Computed values

Compound	Space group	System	measured	Functional	Remark	Calculated smallest direct gap [eV]
BaCaSn2O6	P4/mmm	on the lattice of BaPbSn2O6	-	PBE0@PBE	-	3.635
LAO	P3m1	-	LaAlO3 (perovskite, R-3c): band gap 5.6 eV	GW (G₀W₀@PBE)	-	4.064
B4N3P	Pmm2	-	-	GFN1-xTB (tight binding)	-	3.696
Rb2Se3	Cc	on the lattice of K2Se3	-	GLLB-SC	-	1.596
SnSSe	P3m1	on the lattice of GeSSe	-	LDA (VWN)	doubtful: the gap is so narrow that the bands may be crossed or inverted	1.188
Sn4S7Se	P3m1	-	-	rev-vdW-DF2	-	0.979
ScAl3N4	Pm-3m	+3% uniaxial strain along [110]	-	PBE	-	1.886
BeBrCl	Ima2	-	-	GW (G₀W₀@PBEsol)	-	8.295
WMoSe4	-	sheet, +0.8% uniaxial strain along a shortest lattice vector	-	GLLB-SC	-	2.116
NaLiCl2	P4/mmm	-4.5% biaxial strain in the (001) plane	-	GW (G₀W₀@PBE)	-	8.464
Hf3TiO8	Immm	+2.25% biaxial strain in the (001) plane, other dimensions held	-	PBEsol	-	2.425
ScPb2NbO6	Amm2	-1.5% biaxial strain in the (001) plane	unstrained ScPb2NbO6 (alloy, Pm-3m): band gap 3.2 eV (optical absorption edge)	PBEsol	-	2.684
rubidium sulphide	Fm-3m	on the lattice of K2S	-	GW (G₀W₀@PBE)	-	4.365
anatase titania	I4_1/amd	-	smallest direct gap 3.5 eV (anatase)	PBE0	-	4.715
In5AlN6	P31m	-	-	WC	-	0.235
AlGaO3	Cm	-	AlGaO3 (alloy, R-3c): band gap 6.45 eV (film, XPS energy-loss onset)	HSE06@PBE	-	4.876
Sn4SSe3	Pm	at 2 GPa	Sn4SSe3 (alloy, Pnma) at ambient pressure: band gap 0.99 eV (77 K)	rev-vdW-DF2	-	0.789
MoSSe	P-6m2	-	-	PBE+D3(BJ)	-	0.862
Hf2ZrTiO8	Pm	+1.6% uniaxial strain along [010]	-	B3LYP	-	4.901
Ag2TaNbO6	P4/mmm	-	-	PBE	-	1.732
InGa3SeS3	P3m1	-2% uniaxial strain along [0001]	-	rSCAN	-	1.374
hexagonal boron nitride	-	-	BN (hexagonal (layered), P63/mmc): smallest direct gap 6.42 eV (film, 300 K, photocurrent excitation spectroscopy)	LDA	-	3.437
NaLiS2	P3m1	-0.75% biaxial strain in the (0001) plane	-	HSE06@PBE	-	2.207
14H-silicon carbide	P3m1	-3.6% biaxial strain in the (0001) plane	unstrained SiC (3C, F-43m): smallest direct gap 6.0 eV (298 K)	PBEsol	-	2.677